LiBa4Ta3O12 (P63mc): theory against experiment

Lattice constant c: calculated: PBE0 19.13 Å; r²SCAN+D4 19.1 Å; HSE06+D3 18.92 Å; HSE06 hybrid DFT 19.14 Å; r²SCAN+rVV10 19.06 Å; DFT (PBE) 19.29 Å; r²SCANh 19.11 Å; DFT-LDA 18.83 Å; r2SCAN meta-GGA 19.14 Å; r²SCAN+D3 19.07 Å; B3LYP 19.35 Å; revPBE+D3 19.15 Å; revPBE 19.45 Å; DFT (PBEsol) 19.03 Å | experiment: 19.085 Å (8H perovskite)
Volume: calculated: DFT (PBEsol) 13.68 Å³/atom; HSE06 hybrid DFT 13.89 Å³/atom; RPBE 14.7 Å³/atom; PBE0 13.89 Å³/atom; r²SCAN0 13.74 Å³/atom; r²SCAN+D4 13.85 Å³/atom; r2SCAN meta-GGA 13.93 Å³/atom; revPBE 14.58 Å³/atom; PBE+D3 13.92 Å³/atom; DFT-LDA 13.28 Å³/atom; B3LYP 14.35 Å³/atom; HSE06+D3 13.47 Å³/atom; DFT (PBE) 14.24 Å³/atom; r²SCAN+rVV10 13.77 Å³/atom | experiment: 13.91 Å³/atom (diffraction)
Lattice constant a: calculated: HSEsol 5.739 Å; DFT (PBE) 5.839 Å; r2SCAN meta-GGA 5.798 Å; HSE06+D3 5.734 Å; r²SCAN+D4 5.787 Å; r²SCANh 5.787 Å; HSE06 hybrid DFT 5.791 Å; DFT-LDA 5.706 Å; r²SCAN0 5.771 Å; revPBE 5.883 Å; PBE0 5.79 Å; DFT (PBEsol) 5.762 Å; r²SCAN+rVV10 5.777 Å; r²SCAN+D3 5.779 Å | experiment: 5.802 Å (diffraction)